Task: estimate the HSE06+D3 result for C$_4$H$_{12}$Cl$_2$PtS$_2$ (space group P2$_1$/c) (at 1.5 GPa) (remark: doubtful: two programs disagree under rVV10).
Answer: hole effective mass m$_h$* harmonically averaged over directions 8.394 mₑ

Task: estimate the PET-OMat-S (machine-learned potential) result for In$_5$P$_2$As$_3$ (space group I$\bar{4}$m2).
Answer: isotropic shear modulus μ (Hill approximation) 28.06 GPa, Hill-averaged Young's modulus 71.34 GPa, elastic stiffness coefficient c$_{11}$ 95.67 GPa, elastic stiffness coefficient c$_{12}$ 20.45 GPa, elastic stiffness coefficient c$_{13}$ 39.73 GPa and elastic stiffness coefficient c$_{33}$ 76.27 GPa

Task: estimate the r2SCAN result for WRuCu (space group I4mm) (-2% biaxial strain in the (110) plane).
Answer: ε$_⊥$ (normal to the (110) plane) 1.299 %

Q: What does PBEsol give for CrHgO$_2$ (space group R$\bar{3}$m) (spins up-up-down-down)?
A: The total magnetic moment per atom is 0.00 Bohr magnetons per atom.

Q: What does PBEsol give for BiTe (bismuth monotelluride) (space group Fm$\bar{3}$m) (-1.5% biaxial strain in the (001) plane)?
A: The average DOS within approximately ±0.2 eV of the Fermi level is 0.735 states/eV per atom, the Fermi velocity averaged over the Fermi surface is 12.25 10⁵ m/s, the strain-induced change in total energy is 7.486 meV per atom and the average in-plane stress (tensile positive) is -2.304 GPa.

Q: What does r2SCAN give for mohite (dicopper tin trisulfide) (remark: doubtful: it includes the strain energy of another functional's geometry)?
A: The formation energy per atom is -0.43 eV atom⁻¹.
When it is measured, the formation enthalpy is -263.8 kJ/mol (powder, measured enthalpy of 2CuS + SnS reaction).

Q: What does r2SCAN give for Y$_4$Al$_3$GaO$_{12}$ (space group P$\bar{1}$)?
A: The unit-cell edge length a is 5.200 Å, the b-axis lattice constant is 5.383 Å, the length of lattice vector c is 7.425 Å, the mass density is 5.579 g cm⁻³ and the mean nearest-neighbour distance is 1.974 Å.

Q: What does HSE06+D3 give for fcc Ar (space group Fm-3m) (at 8 GPa)?
A: The volume per atom is 23.7 Å³ per atom.

Q: What does MACE-MPA-0 (machine-learned potential) give for CoPd$_5$C$_2$ (space group C2)?
A: The isotropic shear modulus μ (Hill approximation) is 33.74 GPa, the Hill-averaged Young's modulus is 93.71 GPa, the Hill-averaged Poisson ratio is 0.389, the longitudinal wave velocity of the polycrystalline aggregate is 4.334 km/s, the transverse acoustic velocity v$_T$ in polycrystalline form is 1.849 km/s and the Debye temperature (elastic) is 265.1 K.

Q: What does HSEsol give for Ge$_2$BiIn$_3$Te$_8$ (space group Pm)?
A: The computed E$_g$ is 0.00 eV.

Task: estimate the GAM result for Co$_4$Pt$_3$ (space group Imm2).
Answer: average DOS within approximately ±0.2 eV of the Fermi level 1.004 states/eV per atom, spin polarization near the Fermi level -70.58 % and maximum atom-resolved spin moment 2.023 μ_B

Q: What does TASK give for LiLuO$_2$ (space group I4$_1$/amd) (+1.5% biaxial strain in the (110) plane)?
A: The computed E$_g$ is 6.11 eV.